Simulation summary

Te [P3_121, No. 152] ([0001], [1-100] shear strain component = +4.5%) was studied in HSE03, where its calculated smallest valence-to-conduction band gap at the same k-point equals 0.664 eV, its strain energy per atom equals 6.026 meV/atom and its shear stress equals 1.216 GPa. In the lab, unstrained Te (hexagonal, P3121) shows a band gap of 0.33 eV.
SrPbO3 [R-3, No. 148] (at the lattice parameters of BaPbO3) was studied in LDA, where its calculated smallest valence-to-conduction band gap at the same k-point equals 1.348 eV. In the lab, unstrained SrPbO3 (Pnma) shows a band gap of 1.76 eV (optical).
LuAgF4 [P4/mmm] was studied in PBE0-1/3, where its calculated smallest valence-to-conduction band gap at the same k-point equals 6.359 eV and its median optical excitation energy equals 16.06 eV.
Within HSE06, Li2H4O2BrI [Pmm2, No. 25] (+0.5% axial strain in the [001] direction) is found to have a calculated smallest valence-to-conduction band gap at the same k-point of 4.908 eV.
BaMg2Sb2O8 [R-3, No. 148] was studied in r²SCAN, where its calculated smallest valence-to-conduction band gap at the same k-point equals 2.885 eV.
Within HSE06, MgHgSi2P4 [I-4, No. 82] is found to have a calculated smallest valence-to-conduction band gap at the same k-point of 2.229 eV.
γ-InSe was studied in HSE06+D3(BJ), where its calculated smallest valence-to-conduction band gap at the same k-point equals 1.152 eV. In experiments on it, the smallest direct gap is 1.35 eV (rhombohedral).
Within r2SCAN+rVV10+SOC, Ta3Mn3Ir3Al2Tl [Imm2, No. 44] (-1.5% equibiaxial strain in (001)) is found to have a calculated smallest valence-to-conduction band gap at the same k-point of 0.526 eV.